Calculated properties

formula	space group	case	functional	remark	result	experimental value
BaSrCl4	P4/nmm	2:2 superlattice	HSE06+BSE	-	refractive index n at 589 nm with electron-hole interaction 1.888	-
CsAuBr6	R-3	-	r2SCAN+D3(BJ)-ATM	without LO-TO splitting	maximum zone-center phonon frequency (no LO-TO splitting) 220 cm^-1	-
RbSr2TaO5	Immm	-	TASK	-	calculated direct band gap 4.508 eV	-
MgSn	Pm-3m	-	DFT (r2SCAN)	-	near-Fermi-level density of states (DOS, window half-width ≈ 0.2 eV) 0.460 states/eV per atom; isotropically averaged Drude plasma energy 10.69 eV; mean ρ0 × λ over crystal directions 6.893 10⁻¹⁶ Ω m²	-
Sn6STe5	C2/m	-	DFT (PBEsol)	-	enthalpy of formation -0.31 eV/atom	-
Ga3Al4Sb7	I-4m2	-	DFT-LDA	doubtful: it includes the strain energy of another functional's geometry	enthalpy of formation -0.12 eV/atom	-
Cs4SiGeS6	Cm	at 4 GPa	DD-r2SCANH	-	calculated direct band gap 4.891 eV	-
HfZrNiS4	Cm	-	DFT (PBEsol)	-	mean atomic volume 18.4 Å³/atom	-
TiRuAs	P-62m	-	DFT (PBEsol)	-	compression modulus 213 GPa	-
LuTiNO2	I212121	-	HISS	-	calculated direct band gap 3.386 eV; orientationally averaged effective hole mass (harmonic average) 0.815 m_0; G_VRH 108.2 GPa; polycrystalline Young's modulus (Hill) 279.5 GPa; Voigt-Reuss-Hill Poisson ratio ν_VRH 0.292; polycrystalline longitudinal sound velocity 6.759 km s⁻¹	-
Heusler FeCo2Ga	-	+1.5% [111] uniaxial strain, lateral dimensions fixed	DFT (r2SCAN)	-	near-Fermi-level density of states (DOS, window half-width ≈ 0.2 eV) 0.437 states/eV per atom; avg. Fermi velocity vF 4.593 10⁵ m/s; spin polarization around the Fermi energy -15.83 %; largest atomic spin magnetic moment 2.975 μ_B; ΔE vs. the undeformed cell 3.114 meV atom⁻¹; σ (uniaxial, tension positive) 5.489 GPa	-
Ni2Ga2Sn	P-3m1	-	hybrid DFT (HSE06)	-	enthalpy of formation -0.33 eV/atom	-
NiAs-type AlAs	P63/mmc	+2% uniaxial strain along [0001]	GFN1-xTB (tight binding)	doubtful: it relaxed to a cell whose proportions differ from the given one's by over 8%	mean atomic volume 16.9 Å³/atom	unstrained AlAs (F-43m): volume = 22.67 Å³/atom (diffraction)
Sr2GaO4	I4/mmm	fixed Sr2AlO4 cell	DFT (r2SCAN)	-	calculated band-gap energy 0.00 eV	-
2H-gallium(II) sulfide	-	sheared by +3.38% between the [1-100] and [11-20] axes	HSE06+D3	without LO-TO splitting	maximum zone-center phonon frequency (no LO-TO splitting) 368 cm^-1	unstrained GaS (layered hexagonal, P63/mmc): highest zone-centre phonon = 359 cm⁻¹ (Raman spectroscopy)
Pt3SeS5	R3	-	rVV10	-	lowest ω_opt(Γ) (< 0 if imaginary) 108.5 cm^-1	-
Mg2Mn3O8	P6_3mc	-	BEEF-vdW	-	largest atomic spin magnetic moment 2.801 μ_B	-
Zn2Si2PSb3	C2	-	MACE-MPA-0 (machine-learned potential)	without LO-TO splitting	maximum zone-center phonon frequency (no LO-TO splitting) 383 cm^-1	-
Li3N (lithium nitride)	Pm-3m	+3% [001] uniaxial strain, lateral dimensions fixed	r2SCAN0	-	calculated direct band gap 3.402 eV	-
Ga3SiCN3	Pm	-	RS-DDH	-	calculated band-gap energy 3.97 eV	-
Cs3F2Br	P-3m1	-	DFT (r2SCAN)	without LO-TO splitting	maximum zone-center phonon frequency (no LO-TO splitting) 199 cm^-1	-
CrCo2	P63/mmc	-	DFT-LDA	-	lowest ω_opt(Γ) (< 0 if imaginary) 88.35 cm^-1	-
Bi2VO5	Cmc21	-	DFT-LDA	doubtful	enthalpy of formation -1.78 eV/atom	-
AgCuZnSiSe4	I-4	-	SOGGA11	-	calculated direct band gap 0.606 eV	-
TiMo2	Cmmm	-	HISS	-	near-Fermi-level density of states (DOS, window half-width ≈ 0.2 eV) 0.959 states/eV per atom	-
CaGa6	P4/mmm	-	PET-MAD-S 1.6 (machine-learned potential)	without LO-TO splitting	maximum zone-center phonon frequency (no LO-TO splitting) 275 cm^-1	-
Ge4S7O	P1	-	DFT (PBEsol)	without LO-TO splitting	maximum zone-center phonon frequency (no LO-TO splitting) 750 cm^-1	-
YCuP	P-6m2	-	hybrid DFT (HSE06)	-	mean atomic volume 17.6 Å³/atom	-
alpha-titanium	-	uniaxially strained by +1% along [11-20]	hybrid DFT (HSE06)	-	calculated band-gap energy 0.00 eV	unstrained Ti (P63/mmc): band gap = 0 eV (a metal, no gap)
Mg2ZnCdSn2O8	Imm2	-	hybrid DFT (HSE06)	-	calculated band-gap energy 3.48 eV	-
InGa3PSb3	P3m1	fixed InGa3PAs3 cell	r2SCAN+SOC	-	near-Fermi-level density of states (DOS, window half-width ≈ 0.2 eV) 0.111 states/eV per atom	-
CdHfO3 (cadmium hafnate)	R-3	(10-10)-plane biaxial strain: +1.6%	hybrid DFT (HSE06)	without LO-TO splitting	maximum zone-center phonon frequency (no LO-TO splitting) 648 cm^-1	-